Computed values

hexagonal MoS4W (P-6m2), biaxial ε∥ = -2%, (0001) plane
functional: PBE+D3(BJ)
E_strain: 13.39 meV atom⁻¹
⟨σ∥⟩ (tension positive): -6.238 GPa

cubic MnO6Pb2Ti (Fm-3m)
functional: PBEsol
remark: not the ground state
largest atomic spin magnetic moment: 2.307 Bohr magnetons

NiAs-type CrSb (P63/mmc)
functional: PBEsol
atomic volume: 19.6 A^3/atom
expt.: volume = 19.88 Å³/atom (diffraction)

orthorhombic CrHfW (Imma)
functional: SevenNet-0 (machine-learned potential)
incompressibility: 202 GPa

tetragonal Br2GeIRb (P4/mmm), 8 GPa
functional: r2SCAN
atomic volume: 28.9 A^3/atom

orthorhombic Ge2HfSi2Ti (F222), -2% uniaxial deformation along [100]
functional: PBEsol
cell length a: 4.884 Å
b-axis length: 8.535 Å
length of lattice vector c: 8.876 Å
ρ_calc: 7.681 g cm⁻³
average nearest-neighbor distance: 2.620 Å
shortest Ge–neighbor distance in the first coordination shell: 2.609 Å

monoclinic Si8W3Zr (Cm)
functional: SevenNet-l3i5 (machine-learned potential)
remark: doubtful: it relaxed to a cell whose proportions differ from the given one's by over 8%
formation enthalpy: -0.32 eV per atom

PbVO3 (P4mm), +0.8% biaxial strain in the (110) plane
functional: PBEsol
magnetic moment per atom: 0.20 μB per atom

tetragonal perovskite O3PbTi, 7.5 GPa
functional: MACE-MPA-0 (machine-learned potential)
atomic volume: 12.3 A^3/atom
expt.: O3PbTi (P4mm) at ambient pressure: volume = 12.67 Å³/atom (158 K, diffraction)

MgZnCl4, sheet
functional: HSE06
valence band maximum below the vacuum level: 8.84 eV

tetragonal N3NbTi2 (I4/mmm), biaxial ε∥ = +0.75%, (001) plane
functional: r2SCAN
lattice strain perpendicular to the (001) planes: -0.330 %

rocksalt NTi (Fm-3m)
functional: MS2
C44: 169.2 GPa
polycrystalline Poisson's ratio ν (Hill average): 0.229
polycrystalline P-wave velocity: 10.35 km/s
shear sound speed (polycrystalline): 6.133 km/s
Debye temperature derived from elastic moduli: 955.3 K
expt.: C44 = 163 GPa (cubic), Poisson's ratio = 0.19 (polycrystal, 298 K), longitudinal speed of sound = 9.4 km/s (Brillouin scattering), transverse speed of sound = 5.72 km/s (Brillouin scattering), Debye temperature = 636 K (B1, calorimetric, computed per mole of metal atoms only, low-temperature specific heat)

Ga2SSeTe, isolated sheet, at the lattice parameters of Sb2SSeTe
functional: LDA
mean density of states in a window of roughly ±0.2 eV centred on EF: 0.509 states/eV per atom

trigonal GaInP2 (P3m1)
functional: PBEsol
lowest zone-center optical phonon frequency (negative if imaginary): 60.44 1/cm

cubic O3PbZr (Pm-3m)
functional: MACE-MPA-0 (machine-learned potential)
energy difference ΔE with respect to the Pnma phase: 49.68 meV atom⁻¹

orthorhombic Mn3Sn2V3 (Amm2), biaxial ε∥ = +1.6%, (001) plane
functional: PBEsol
mean density of states in a window of roughly ±0.2 eV centred on EF: 0.868 states/eV per atom
spin polarization near the Fermi level: 21.76 %
largest atomic spin magnetic moment: 1.513 Bohr magnetons
E_strain: 4.556 meV atom⁻¹
⟨σ∥⟩ (tension positive): 3.444 GPa

tetragonal Br4SnSr (P4/nmm)
functional: rVV10
ρ_calc: 4.577 g cm⁻³
average nearest-neighbor distance: 2.984 Å
cell length a: 5.665 Å
length of lattice vector c: 11.89 Å
average distance from the Sr site to its 13 nearest neighbors: 3.683 Å

orthorhombic Se5V2 (Pbam)
functional: PBEsol
mean density of states in a window of roughly ±0.4 eV centred on EF: 0.688 states/eV per atom
energy difference ΔE with respect to the I4/mmm phase: -169.6 meV atom⁻¹

trigonal C2Ge2Si3Ta (P3m1)
functional: PBEsol
atomic volume: 14.2 A^3/atom

orthorhombic GaInPSb (Pmm2), biaxial ε∥ = -0.8%, (010) plane
functional: PBEsol
longest Sb bond length in the first coordination shell: 2.749 Å
lattice strain perpendicular to the (010) planes: 0.523 %

tetragonal PbTe2Zn (P-4m2)
functional: PET-OMAD-S (machine-learned potential)
atomic volume: 36.1 A^3/atom

trigonal Al4GaInSb6 (P3m1), +1.6% biaxial strain in (0001), no Poisson relaxation
functional: PET-OMat-S (machine-learned potential)
E_strain: 5.273 meV atom⁻¹
⟨σ∥⟩ (tension positive): 1.645 GPa

rorisite (CaFCl) (P4/nmm), at 2.5 GPa
functional: HSE06@PBE
computed bandgap energy: 7.25 eV

tetragonal Cu2HfSe4Zn (I-4), -1% uniaxial deformation along [001]
functional: PBEsol
remark: doubtful
hole effective mass mh* harmonically averaged over directions: 0.640 m_0